{"formula": "rhombohedral GaAl6P4As3", "sg": "R3m, #160", "xc": "GGA-PBEsol", "electron effective mass m* [m_e]": 0.32}
{"formula": "Mo2RhPt", "sg": "Pmmm", "xc": "BEEF-vdW", "calculated bandgap [eV]": 0.00}
{"formula": "AgCu8", "sg": "I4/mmm", "case": "+2.4% biaxial strain in the (001) plane", "xc": "PET-OMAD-S (machine-learned potential)", "softest optical mode frequency at q = 0 (negative if unstable) [cm⁻¹]": 65.12}
{"formula": "orthorhombic CsAuZnTe2", "sg": "Cmme, #67", "xc": "HSE", "remark": "doubtful", "electron effective mass m* [m_e]": 0.34}
{"formula": "tetragonal ZnAlBO4", "sg": "I-4, #82", "case": "at p = 12 GPa", "xc": "GGA-PBEsol", "softest optical mode frequency at q = 0 (negative if unstable) [cm⁻¹]": 196.8, "mean clamped-ion dielectric constant": 3.182, "direction-averaged n(0)": 1.784, "n_e − n_o": -0.003}
{"formula": "Pb3Zn2Se5", "sg": "R3m", "case": "+1% biaxial strain in the (0001) plane", "xc": "r2SCAN+rVV10", "a [Å]": 4.186, "lattice constant c [Å]": 54.12, "crystallographic density D_x [g cm⁻³]": 6.959, "average distance from each atom to its closest neighbor [Å]": 2.632, "smallest first-neighbour distance of lead [Å]": 2.862, "longest Pb bond length in the first coordination shell [Å]": 2.891}
{"formula": "monoclinic MgPb5SSe5", "sg": "P2/m, #10", "case": "(001) biaxial strain, ε = +3%", "xc": "PET-OMat-S (machine-learned potential)", "remark": "without LO-TO splitting", "highest-frequency Γ mode without LO–TO splitting [cm⁻¹]": 189}
{"formula": "tetragonal beryllium oxide", "sg": "P4_2/mnm, #136", "case": "ε_biax = +2.4% in the (100) plane, all other strains zero", "xc": "RS-DDH", "calculated bandgap [eV]": 10.06, "observed": "unstrained BeO (P63mc): band gap 10.6 eV"}
{"formula": "trigonal Sc2Cu3Zn", "sg": "P-3m1, #164", "xc": "HSE", "formation enthalpy [eV/atom]": -0.24}
{"formula": "trigonal ZrSnS2Te2", "sg": "P3m1, #156", "case": "uniaxial strain ε = +1.5% along [11-20]", "xc": "HISS", "mean density of states in a window of roughly ±0.2 eV centred on E_F [states/eV per atom]": 0.135}
{"formula": "Mn2OsSi", "sg": "F-43m", "xc": "r²SCAN", "remark": "not the ground state; doubtful: the run may have ended in a false, metastable or unconverged electronic or spin state", "volume per atom [Å³/atom]": 13.4}
{"formula": "cubic Ba2As", "sg": "Fm-3m, #225", "xc": "rSCAN", "volume per atom [Å³/atom]": 40.8, "observed": "Ba2As (I4/mmm): volume 38.07 Å³/atom (diffraction)"}
{"formula": "monoclinic LaGa2Cu3O6", "sg": "C2/m, #12", "xc": "HSE", "avg. distance from La to its 6 NNs [Å]": 2.398, "avg. distance from Ga to its 6 NNs [Å]": 2.030}
{"formula": "orthorhombic RuIr2", "sg": "Cmcm, #63", "case": "in the RuCu2 lattice", "xc": "r²SCAN", "mean density of states in a window of roughly ±0.4 eV centred on E_F [states/eV per atom]": 0.834, "intraband plasma frequency ω_p (isotropic average) [eV]": 9.106, "direction-averaged ρλ [10⁻¹⁶ Ω m²]": 4.307}
{"formula": "tetragonal bismuth antimonate", "sg": "I4_1/a, #88", "xc": "r²SCAN", "volume per atom [Å³/atom]": 13.6, "observed": "BiSbO4 (C2/c): volume 12.86 Å³/atom (293 K, diffraction)"}
{"formula": "tetragonal ordered LiCl0.5Br0.5", "sg": "I-42d, #122", "xc": "r²SCAN", "calculated bandgap [eV]": 5.95}
{"formula": "tetragonal ZrHf2CuN", "sg": "P4/mmm, #123", "xc": "GGA-PBEsol", "bulk elastic modulus [GPa]": 167}
{"formula": "hexagonal lead selenide", "sg": "P6_3/mmc, #194", "xc": "PET-OMAD-S (machine-learned potential)", "G_Hill [GPa]": 20.66, "VRH-averaged elastic modulus E [GPa]": 53.87, "elastic stiffness coefficient c11 [GPa]": 58.27, "elastic stiffness coefficient c12 [GPa]": 33.80, "elastic stiffness coefficient c13 [GPa]": 37.71, "elastic stiffness coefficient c33 [GPa]": 85.80, "observed": "PbSe (clausthalite, Fm-3m): shear modulus 25.9 GPa, Young's modulus 66.9 GPa"}
{"formula": "tetragonal Al4NP2Sb", "sg": "P-4m2, #115", "case": "(110) biaxial strain, ε = +1.6%", "xc": "r²SCAN", "remark": "without LO-TO splitting", "highest-frequency Γ mode without LO–TO splitting [cm⁻¹]": 496}
{"formula": "tetragonal ordered MgMnSi0.75Ge0.25", "sg": "I4mm, #107", "xc": "r²SCAN", "remark": "not the ground state", "net magnetization [μ_B/atom]": 0.83}
{"formula": "tetragonal Au2AlBSe4", "sg": "I-4, #82", "xc": "DD-r2SCANH", "calculated minimum direct band gap [eV]": 1.299}
{"formula": "trigonal PbAl2Si2O8", "sg": "P-3, #147", "xc": "GGA-PBEsol", "elastic stiffness coefficient c33 [GPa]": 136.0, "elastic stiffness coefficient c44 [GPa]": 31.73, "Poisson's ratio from the Hill-averaged bulk and shear moduli": 0.324, "polycrystalline longitudinal sound velocity [km s⁻¹]": 6.088, "aggregate shear-wave velocity V_S [km s⁻¹]": 3.109, "Θ_D (elastic) [K]": 431.8}
{"formula": "HgInNO", "sg": "Pmc21", "xc": "GGA-PBEsol", "calculated bandgap [eV]": 0.00}
{"formula": "tetragonal AgCuZnSiTe4", "sg": "I-4, #82", "xc": "HISS", "hole eff. mass (directional harmonic avg.) [m_e]": 0.267, "G_Hill [GPa]": 23.01, "VRH-averaged elastic modulus E [GPa]": 59.98, "elastic stiffness coefficient c11 [GPa]": 70.52, "elastic stiffness coefficient c12 [GPa]": 38.06, "elastic stiffness coefficient c13 [GPa]": 41.94}
{"formula": "tetragonal SNF", "sg": "P-42_1c, #114", "case": "at p = 4 GPa", "xc": "PET-MAD-S 1.6+D3(BJ) (machine-learned potential)", "remark": "without LO-TO splitting", "highest-frequency Γ mode without LO–TO splitting [cm⁻¹]": 1170}
{"formula": "tetragonal ordered Cd0.25Hg0.25Zn0.5Te", "sg": "P-42m, #111", "xc": "Stillinger-Weber (force field)", "remark": "without LO-TO splitting", "highest-frequency Γ mode without LO–TO splitting [cm⁻¹]": 261}
{"formula": "tetragonal SrPtGe3", "sg": "I4mm, #107", "xc": "GGA-PBEsol", "remark": "without LO-TO splitting", "highest-frequency Γ mode without LO–TO splitting [cm⁻¹]": 223}
{"formula": "tetragonal PTe", "sg": "I4/mmm, #139", "xc": "r2SCAN-L", "volume per atom [Å³/atom]": 25.6}
{"formula": "orthorhombic Sc4Se3SCl4", "sg": "Fmm2, #42", "case": "(001) biaxial strain, ε = +1%", "xc": "r2SCAN+D3(BJ)", "remark": "without LO-TO splitting", "highest-frequency Γ mode without LO–TO splitting [cm⁻¹]": 325}
{"formula": "hexagonal ordered In0.5Ga0.5S0.5Se0.5", "sg": "P6_3mc, #186", "xc": "vdW-DF", "bulk elastic modulus [GPa]": 21}
{"formula": "tetragonal ordered Hf0.5Zr0.5GeO4", "sg": "I-4, #82", "xc": "GGA-PBEsol", "softest optical mode frequency at q = 0 (negative if unstable) [cm⁻¹]": 148.0, "mean clamped-ion dielectric constant": 4.864, "isotropic average of the lattice thermal conductivity tensor at 300 K [W/mK]": 9.828, "in-plane (⊥ c) lattice thermal conductivity at 300 K [W/mK]": 11.03, "lattice thermal conductivity parallel to c (300 K) [W/mK]": 7.432, "isotropic average of the lattice thermal conductivity tensor at 300 K in the absence of isotopic disorder [W/mK]": 9.934}
{"formula": "scheelite-type barium molybdate", "sg": "I4_1/a, #88", "xc": "DFT-LDA", "volume per atom [Å³/atom]": 15.7, "observed": "volume 16.67 Å³/atom (298 K, diffraction)"}